DFT results

Within r2SCAN meta-GGA, substitutional Ga on the Cu site (site 2 of 2) in Cu3SbS4 (Pmn2_1) (1/12 substitution) is found to have a lattice constant a of 7.571 Å, a lattice constant b of 6.555 Å, a lattice constant c of 6.336 Å, a mean distance from the doped site to its 4 nearest neighbours of 2.303 Å and a change in volume per atom of 1.562 %.

Within DFT (PBEsol), CrPt5P (P4/mmm) is found to have a lattice constant a of 3.891 Å and a lattice constant c of 6.835 Å.

Within r2SCAN meta-GGA, Ti3Ni4Ge2Si2 (C2/m) is found to have a lattice constant a of 7.352 Å, a lattice constant b of 12.28 Å and a lattice constant c of 3.729 Å.

Substitutional Sb on the Ge site in Mn3GeC (R-3m) (1/7 substitution) was studied in r2SCAN meta-GGA, where its lattice constant a equals 5.722 Å, its lattice constant c equals 7.002 Å, its mean distance from the doped site to its 12 nearest neighbours equals 2.930 Å and its change in volume per atom equals 0.644 %.

Within r2SCAN+rVV10, ZrTaMo2S8 (P-6m2) is found to have a lattice constant a of 3.307 Å and a lattice constant c of 24.71 Å.

Within r2SCAN meta-GGA, substitutional Ge on the Co site in La2FeCoO6 (R-3) (1/4 substitution) is found to have a lattice constant a of 5.509 Å, a lattice constant c of 13.25 Å, a mean distance from the doped site to its 6 nearest neighbours of 1.889 Å and a change in volume per atom of 1.142 %.

Within r2SCAN meta-GGA, ZnV2O4 (I41/amd) (remark: not the ground state) is found to have a lattice constant a of 5.922 Å and a lattice constant c of 8.378 Å. Experimentally, it has a = 5.953, c = 8.374 Å (1.8 K, neutron powder diffraction).

Within r2SCAN meta-GGA, La3CoAl3Si2 (P-62m) is found to have a lattice constant a of 7.175 Å, a lattice constant c of 4.371 Å, a density of 5.222 g/cm³, a mean distance to the nearest neighbour of 2.801 Å and a shortest distance between two atoms of 2.703 Å.